DFT results

| Formula | Space group | System | Theory | Result | experimental value |
|---|---|---|---|---|---|
| chalcopyrite AgInS2 | I-42d | Fe on In's site | r2SCAN, against HSE06's band edges | acceptor charge transition level referenced to the VBM 1.39 eV; depth of the defect's deepest level from the nearer band edge 0.08 eV | - |
| Ag3AuS2 | R-3m | - | G0W0 with spin-orbit coupling | calculated band gap 3.00 eV | - |
| MnFeAl4 | P4/mmm | - | r²SCAN | shear modulus G 91 GPa; E-modulus 215 GPa | - |
| Ti2V3C4 | C2/m | - | a learned potential, quasi-harmonic to first order, on a structure that the potential relaxed and DFT didn't | orientationally averaged coefficient of linear thermal expansion α at 300 K from a machine-learned interatomic potential 5.3 10⁻⁶/K; MLIP-predicted mean CLTE, 300 K to 1000 K 6.8 10⁻⁶/K; MLIP-predicted mode-averaged Gruneisen parameter at T = 300 K 1.32; thermal pressure coefficient at 300 K from a machine-learning potential 3.67 MPa/K | - |
| Mg4NiCu | P6_222 | - | r²SCAN | crystallographic density Dx 3.53 g/cm^3; energy relative to the most stable decomposition products -5 meV/atom; cohesive energy per atom 2.68 eV per atom; DOS(EF) 0.38 per eV per atom | - |
| Y2Co2Al | Immm | - | r²SCAN | shear modulus G 36 GPa; E-modulus 94 GPa | - |
| Mn4Ta2O9 | P-3c1 | - | r²SCAN | calculated band gap 2.52 eV | band gap = 3.5 eV (powder, UV-vis diffuse reflectance) |
| RbCuPdS5 | P21/m | - | r2SCAN+rVV10 | calculated band gap 1.26 eV | - |
| LiIrB | Fddd | - | r²SCAN | formation energy -0.57 eV per atom | - |
| LuIr7 | Fm-3m | - | r²SCAN | B0 310 GPa | - |
| LaPd2GaSi | P4/nmm | (201) surface | r²SCAN | workfunction 3.57 eV | - |
| Sr2CuGa3 | Fmmm | - | r²SCAN | calculated band gap 0.00 eV | - |
| CsSbTe2 | R-3m | (10-14) surface | r2SCAN+rVV10 | surface energy σ 0.23 J m⁻² | - |
| Li3Rh2Bi2 | R3m | (01-12) surface | r²SCAN | surface energy σ 0.77 J m⁻² | - |
| TlSb(PO4)2 | P-3 | - | DD-r2SCANH with spin-orbit coupling | DD-r²SCANH direct–fundamental gap difference Eg,dir − Eg 0.58 eV | - |
| MgNi27Si26 | Pm-3m | - | r²SCAN | shear modulus G 34 GPa; E-modulus 97 GPa | - |